First-principles data

| crystal | space group | case | functional | remark | result | observed |
|---|---|---|---|---|---|---|
| AgCuGa2Se4 | I-4 | -1.5% uniaxial strain along [110] | DFT-PBEsol | - | volume 22.8 Å³/atom | - |
| monoclinic Mg<sub>2</sub>P<sub>2</sub>O<sub>7</sub> | C2/m | on the lattice of Mg2As2O7 | DFT-r2SCAN | doubtful | hole mass (harmonic mean over directions) 2.620 m_e | - |
| rhombohedral In<sub>4</sub>C<sub>2</sub>Ge | R3m | - | DFT (LDA) | - | density of states within about 0.2 eV of the Fermi level 0.318 states/eV per atom | - |
| PbAl2 | Immm | - | MS2 | doubtful: it includes the strain energy of another functional's geometry | energy of formation 0.22 eV/atom | - |
| tetragonal Sr<sub>2</sub>HfPbO<sub>6</sub> | P4/mmm | - | DFT-PBEsol | doubtful | hole mass (harmonic mean over directions) 0.565 m_e | - |
| rhombohedral ordered Ge<sub>0.125</sub>Si<sub>0.875</sub> | R3 | -1.5% biaxial strain in the (0001) plane | GFN1-xTB (tight binding) | - | volume 20.1 Å³/atom | - |
| rhombohedral In<sub>6</sub>GaSbAs<sub>6</sub> | R3m | at 1 GPa | DFT-PBEsol | - | volume 27.8 Å³/atom | - |
| hexagonal ZrSiC<sub>2</sub> | P6<sub>3</sub>mc | - | DFT-PBEsol | - | hole mass (harmonic mean over directions) 0.708 m_e | - |
| tetragonal ordered BaZr<sub>0.5</sub>Ti<sub>0.5</sub>O<sub>3</sub> | P4/mmm | -1.2% biaxial strain in the (001) plane | DFT-HSE06 | - | calculated band gap 3.78 eV | unstrained BaZr0.5Ti0.5O3 (alloy, Pm-3m): band gap = 3.3 eV (diffuse reflectance) |
| monoclinic Pt<sub>3</sub>CoSi<sub>4</sub> | P2<sub>1</sub>/m | +1% biaxial strain in the (010) plane | DFT (LDA) | - | volume 13.9 Å³/atom | - |
| TiMoCo4 | F-43m | - | PET-OMat-S (machine-learned potential) | - | longitudinal speed of sound in a polycrystal 6.238 km/s; transverse speed of sound in a polycrystal 3.506 km/s; elastic Debye temperature 506.4 K | - |
| Pb4SSeTe2 | R3m | +1% biaxial strain in the (0001) plane | DFT (LDA) | doubtful: the gap is so narrow that the bands may be inverted | hole mass (harmonic mean over directions) 0.093 m_e | - |